1. SrReO₃ (space group C2/m), Sb on the Re site (Sb_Re), 1 in 6: DD-r2SCANH calculated widest band gap in the vicinity of the Fermi level 2.629 eV, calculated HOMO-LUMO gap 2.629 eV
2. K₂BaSnI₆ (space group R3): GGA-PBEsol calculated widest band gap in the vicinity of the Fermi level 2.843 eV, calculated HOMO-LUMO gap 2.843 eV
3. GaAl4As2Sb3 (space group Cm), Sn substituting for Sb (next to 4 Al), 1 in 18: r2SCAN+D3(BJ)-ATM calculated widest band gap in the vicinity of the Fermi level 0.841 eV, calculated HOMO-LUMO gap 0.000 eV
4. monoclinic MgWO₄, Nb on the W site (Nb_W), 1 in 4: mBJ calculated widest band gap in the vicinity of the Fermi level 2.343 eV, calculated HOMO-LUMO gap 1.397 eV [measured: undoped MgWO4 (wolframite, P2/c): band gap = 4.06 eV (direct, optical absorption)]
5. 4H-SiC (space group P6₃mc), neutral interstitial Co atom (Coᵢ), 72-atom cell: HSE (remark: doubtful) calculated widest band gap in the vicinity of the Fermi level 1.531 eV [measured: undoped SiC (4H, P63mc): band gap = 3.23 eV (indirect)]
6. CaPb₂Br₆, neutral Pb-on-Br antisite (Pb_Br) (next to 3 Pb) in a sheet, 27-atom cell: HISS calculated widest band gap in the vicinity of the Fermi level 1.767 eV, calculated HOMO-LUMO gap 1.402 eV, total magnetization of the cell 1 μ_B, highest spin magnetic moment among all atomic sites 0.335 μ_B
7. CdHg₂SeTe₂ (space group I-4m2): HISS calculated widest band gap in the vicinity of the Fermi level 0.670 eV, calculated HOMO-LUMO gap 0.670 eV
8. YCuSnS3 (space group Ama2), Zn substituting for Cu, 1 in 6: r²SCAN calculated widest band gap in the vicinity of the Fermi level 1.601 eV, calculated HOMO-LUMO gap 0.000 eV
9. CdZn₅SSe₅ (space group Cm): GGA-PBEsol calculated widest band gap in the vicinity of the Fermi level 1.150 eV, calculated HOMO-LUMO gap 1.150 eV
10. Cd₅HgSe₆ (space group P31m): HSE calculated widest band gap in the vicinity of the Fermi level 1.304 eV, calculated HOMO-LUMO gap 1.304 eV
11. Ti₄Pt₃NiGe₄ (space group R3m), Pd on the Ni site (Pd_Ni), 1 in 4: optB88-vdW calculated widest band gap in the vicinity of the Fermi level 0.788 eV, calculated HOMO-LUMO gap 0.788 eV
12. HfS3 (space group P21/m), Sn substituting for S (site 3 of 3), 1 in 24: optB86b-vdW calculated widest band gap in the vicinity of the Fermi level 0.496 eV, calculated HOMO-LUMO gap 0.496 eV [measured: undoped HfS3 (ZrSe3 type, P21/m): optical gap = 1.95 eV (diffuse reflectance spectroscopy)]
13. corundum-type Ga₂O₃, Au on the Ga site (Au_Ga), 1 in 16: HSE calculated widest band gap in the vicinity of the Fermi level 2.435 eV, calculated HOMO-LUMO gap 2.435 eV, total magnetization of the cell 2 μ_B, highest spin magnetic moment among all atomic sites 0.962 μ_B [measured: undoped Ga2O3 (α, corundum, R-3c): band gap = 5.1 eV]
14. ZrS₂Br₂, neutral S vacancy defect (Vac_S) (site 2 of 2) in a sheet, 30-atom cell: HISS calculated widest band gap in the vicinity of the Fermi level 2.945 eV, calculated HOMO-LUMO gap 2.945 eV
15. Ga₃AlAs₂Sb₂ (space group C2): HSE calculated widest band gap in the vicinity of the Fermi level 0.770 eV, calculated HOMO-LUMO gap 0.770 eV
16. CdZnSeTe (space group I212121), Bi substituting for Se (site 2 of 2), 1 in 8: HSE calculated widest band gap in the vicinity of the Fermi level 0.587 eV, calculated HOMO-LUMO gap 0.000 eV
17. Ca₂YAgSe₄ (space group P2/m), neutral Ag-on-Ca antisite (Ag_Ca) (site 1 of 2), 32-atom cell: AM05 calculated widest band gap in the vicinity of the Fermi level 0.584 eV, calculated HOMO-LUMO gap 0.000 eV
18. α-CaB2H8 (space group Fddd): evGW@r2SCAN calculated widest band gap in the vicinity of the Fermi level 9.519 eV, calculated HOMO-LUMO gap 9.519 eV
19. SrAl₄O₇ (space group C2/c), Se on the Al site (Se_Al) (site 1 of 2), 1 in 8: r²SCAN (remark: doubtful) calculated widest band gap in the vicinity of the Fermi level 1.087 eV [measured: SrAl4O7 (C2/c): optical gap = 5.11 eV (powder, doped with 15% Dy3+, combustion synthesis, UV absorption)]
20. BSeS (space group P-1), Sb substituting for Se, 1 in 12: TASK calculated widest band gap in the vicinity of the Fermi level 1.219 eV, calculated HOMO-LUMO gap 1.219 eV
21. InGaAl₂P₄ (space group Pmm2), neutral In-on-Ga antisite (In_Ga), 64-atom cell: DD-r2SCANH calculated widest band gap in the vicinity of the Fermi level 2.408 eV, calculated HOMO-LUMO gap 2.408 eV
22. scheelite LuVO₄, Sr on the vanadium site (Sr_V), 1 in 8: HISS (remark: doubtful) calculated widest band gap in the vicinity of the Fermi level 2.343 eV [measured: undoped LuVO4 (I41/amd): band gap = 3.76 eV (optical absorption)]
23. LaCoH₆ (space group R-3m): HSE calculated widest band gap in the vicinity of the Fermi level 3.141 eV, calculated HOMO-LUMO gap 3.141 eV
24. Li7VN4 (space group P42/nmc), neutral V-on-Li antisite (next to 4 Li, 4 N and 2 V), 48-atom cell: mBEEF calculated widest band gap in the vicinity of the Fermi level 1.582 eV, calculated HOMO-LUMO gap 0.917 eV
25. YScNb₂O₈ (space group C2), S on the O site (S_O) (site 4 of 4), 1 in 16: HSE calculated widest band gap in the vicinity of the Fermi level 3.825 eV, calculated HOMO-LUMO gap 3.825 eV
26. chalcopyrite CdGeP₂, Co on the Ge site (Co_Ge), 1 in 8: r2SCAN+rVV10 calculated widest band gap in the vicinity of the Fermi level 0.286 eV, calculated HOMO-LUMO gap 0.000 eV [measured: undoped CdGeP2 (I-42d): band gap = 1.8 eV (0 K)]
27. Pb3O4 (space group Pbam), Tl substituting for Pb (site 1 of 2), 8.33% Tl: r2SCAN+rVV10 calculated widest band gap in the vicinity of the Fermi level 1.093 eV, calculated HOMO-LUMO gap 0.000 eV [measured: undoped Pb3O4 (red lead, P42/mbc): band gap = 2.14 eV]
28. alpha-quartz SiO₂ (space group P3₂21): r2SCAN0 calculated widest band gap in the vicinity of the Fermi level 8.824 eV, calculated HOMO-LUMO gap 8.824 eV [measured: band gap = 9.3 eV (quartz, single crystal, 298 K, indirect)]
29. chalcopyrite AgGaTe₂, Ni on the Ag site (Ni_Ag), 1 in 8: HSEsol (remark: doubtful: the step to a band edge, which was taken from another method's bands, may not hold here) calculated widest band gap in the vicinity of the Fermi level 1.013 eV, calculated HOMO-LUMO gap 1.013 eV [measured: undoped AgGaTe2 (chalcopyrite, I-42d): band gap = 1.32 eV (direct)]
30. CdSnZnO₃ (space group P2₁/m), neutral Zn-on-Cd antisite (Zn_Cd), 24-atom cell: HSE06+D3(BJ) calculated widest band gap in the vicinity of the Fermi level 1.569 eV, calculated HOMO-LUMO gap 1.569 eV
31. NaHCN₂ (space group Pbcm): HSE calculated widest band gap in the vicinity of the Fermi level 5.572 eV, calculated HOMO-LUMO gap 5.572 eV
32. Sn₂TiO₄ (space group P4₂/mbc), W on the Sn site (W_Sn), 1 in 8: HSE (remark: doubtful: the moment doesn't fit the electron count, so bands are partly filled on this k-mesh) calculated widest band gap in the vicinity of the Fermi level 0.582 eV, calculated HOMO-LUMO gap 0.000 eV, total magnetization of the cell 1 μ_B, highest spin magnetic moment among all atomic sites 0.364 μ_B [measured: undoped Sn2TiO4 (P42/mbc): band gap = 1.5 eV (powder, surface photovoltage spectroscopy)]